DFT results

LAK predicts that an isolated sheet of GeS (remark: doubtful: it relaxed to a cell whose proportions differ from the given one's by over 8%; without LO-TO splitting) has a highest-frequency Γ mode without LO–TO splitting of 361 1/cm.
DFT (LDA) predicts that rock-salt YP (Fm-3m) (remark: without LO-TO splitting) has a highest-frequency Γ mode without LO–TO splitting of 264 1/cm.
MACE-MPA-0 (machine-learned potential) predicts that Ca2HfZrO6 (P4/mmm, tetragonal) (remark: without LO-TO splitting) has a highest-frequency Γ mode without LO–TO splitting of 833 1/cm.
PET-OMat-S (machine-learned potential) predicts that PbGe2Te3 (Immm, orthorhombic) (remark: without LO-TO splitting) has a highest-frequency Γ mode without LO–TO splitting of 126 1/cm.
DFT-PBEsol predicts that wurtzite-derived ZnSiN2 (under uniaxial strain of +1.5% in the [100] direction, other dimensions fixed) (remark: without LO-TO splitting) has a highest-frequency Γ mode without LO–TO splitting of 911 1/cm.
PET-MAD-S 1.6 (machine-learned potential) predicts that In4PAs2Sb (R3m, rhombohedral) (remark: without LO-TO splitting) has a highest-frequency Γ mode without LO–TO splitting of 308 1/cm.
MACE-MPA-0 (machine-learned potential) predicts that Pt4As7Sb (R3, rhombohedral) (remark: without LO-TO splitting) has a highest-frequency Γ mode without LO–TO splitting of 260 1/cm.
DFT-PBEsol gives pyrite-type GeO2 (6 GPa) (remark: without LO-TO splitting) a highest-frequency Γ mode without LO–TO splitting of 708 1/cm. In experiments on GeO2 (rutile, P42/mnm) at ambient pressure, the highest zone-centre phonon is 870 cm⁻¹ (B2g Raman).
PET-OMat-S+D3(BJ) (machine-learned potential) gives LiAgGa2S4 (I-42m, tetragonal) (remark: without LO-TO splitting) a highest-frequency Γ mode without LO–TO splitting of 431 1/cm.
DFT-PBEsol gives CoAg (P-6m2, hexagonal) (remark: without LO-TO splitting) a highest-frequency Γ mode without LO–TO splitting of 230 1/cm.
MACE-MPA-0 (machine-learned potential) gives Th2GaH4 (I4/mcm, tetragonal) (remark: without LO-TO splitting) a highest-frequency Γ mode without LO–TO splitting of 1209 1/cm.
MEAM (force field) gives MnFe (P4/mmm, tetragonal) (remark: without LO-TO splitting) a highest-frequency Γ mode without LO–TO splitting of 209 1/cm.
PET-OMat-S (machine-learned potential) gives CrTaO4 (Pmn21, orthorhombic) (remark: without LO-TO splitting) a highest-frequency Γ mode without LO–TO splitting of 789 1/cm.
PET-MAD-S 1.6 (machine-learned potential) gives A15 Ti3Ir (Pm-3n) (remark: without LO-TO splitting) a highest-frequency Γ mode without LO–TO splitting of 314 1/cm.
SevenNet-0+D3(BJ) (machine-learned potential) predicts that InAlO3 (I4/mcm, tetragonal) (remark: without LO-TO splitting) has a highest-frequency Γ mode without LO–TO splitting of 888 1/cm.
PET-OMat-S (machine-learned potential) gives GaGeSbTe4 (I-4m2) (remark: without LO-TO splitting) a highest-frequency Γ mode without LO–TO splitting of 135 1/cm.
DFT-PBEsol gives MgZn5STe5 (P3m1) (remark: without LO-TO splitting) a highest-frequency Γ mode without LO–TO splitting of 313 1/cm.
DFT-PBEsol gives an isolated sheet of MoS2 (uniaxial strain εxx = +0.75%, x ∥ shortest lattice vector) (remark: without LO-TO splitting) a highest-frequency Γ mode without LO–TO splitting of 471 1/cm.
SevenNet-0 (machine-learned potential) predicts that NaLaTi2O6 (P4/mmm, tetragonal) (remark: without LO-TO splitting) has a highest-frequency Γ mode without LO–TO splitting of 724 1/cm.
DFT (r2SCAN) predicts that InGaP2 (P3m1, trigonal) (remark: without LO-TO splitting) has a highest-frequency Γ mode without LO–TO splitting of 359 1/cm. As measured, InGaP2 (alloy, F-43m) has a highest zone-centre phonon of 372 cm⁻¹ (infrared transmission).
MACE-MPA-0 (machine-learned potential) gives CaAl2ZrO6 (P4/mmm) (remark: without LO-TO splitting) a highest-frequency Γ mode without LO–TO splitting of 818 1/cm.
r2SCAN+rVV10 gives rhombohedral Sb2Se3 (R-3m, rhombohedral) (remark: without LO-TO splitting) a highest-frequency Γ mode without LO–TO splitting of 211 1/cm. In the lab, Sb2Se3 (Pnma) shows a highest zone-centre phonon of 213 cm⁻¹ (at 300 K, by Raman spectroscopy, on a single crystal).
MACE-MPA-0 (machine-learned potential) predicts that P2S5 (Fdd2, orthorhombic) (remark: doubtful: it relaxed to a cell whose proportions differ from the given one's by over 8%; without LO-TO splitting) has a highest-frequency Γ mode without LO–TO splitting of 692 1/cm.
PET-OMat-S+D3(BJ) (machine-learned potential) predicts that PTaBr8 (P2/m, monoclinic) (remark: without LO-TO splitting) has a highest-frequency Γ mode without LO–TO splitting of 258 1/cm.
DFT-PBEsol predicts that 4H hexagonal Ag (remark: without LO-TO splitting) has a highest-frequency Γ mode without LO–TO splitting of 180 1/cm.
MACE-MPA-0 (machine-learned potential) gives Cu2AlGaO4 (P-3m1, trigonal) (3 GPa) (remark: without LO-TO splitting) a highest-frequency Γ mode without LO–TO splitting of 742 1/cm.
DFT-PBEsol predicts that BaCd2P2 (P-3m1) (remark: without LO-TO splitting) has a highest-frequency Γ mode without LO–TO splitting of 257 1/cm. When BaCd2P2 (P-3m1) is measured, the highest zone-centre phonon is 262 cm⁻¹ (powder, Raman).
GFN1-xTB (tight binding) gives SnGe (P63mc, hexagonal) (remark: without LO-TO splitting) a highest-frequency Γ mode without LO–TO splitting of 237 1/cm.
rigid-ion Morse (force field) predicts that BaAl2SnO6 (P4/mmm, tetragonal) (remark: without LO-TO splitting) has a highest-frequency Γ mode without LO–TO splitting of 847 1/cm.
PET-OMAD-S (machine-learned potential) gives HfTa2C3 (Immm, orthorhombic) (remark: without LO-TO splitting) a highest-frequency Γ mode without LO–TO splitting of 655 1/cm.
r2SCAN+rVV10 gives AlOCl (Pmmn, orthorhombic) (+1% uniaxial strain parallel to [100]) (remark: without LO-TO splitting) a highest-frequency Γ mode without LO–TO splitting of 830 1/cm.
DFT-PBEsol predicts that cubic CsPbF3 (remark: without LO-TO splitting) has a highest-frequency Γ mode without LO–TO splitting of 161 1/cm.